Computed values

Formula & Symmetry & Method & Remark & Result & observed \\
\hline
KPb2Cl5 & P21/c & optB86b-vdW & it relaxed far from the starting structure & C33 38.9 GPa; C44 13.0 GPa; C66 16.8 GPa & - \\
MgTe$_2$O$_5$ & Pbcn, #60 & PBEsol & - & cell length a 7.287 Å; lattice parameter b 10.667 Å; lattice parameter c 5.948 Å & a = 7.239, b = 10.658, c = 5.988 Å (295 K, diffraction, on the paper's own axes) \\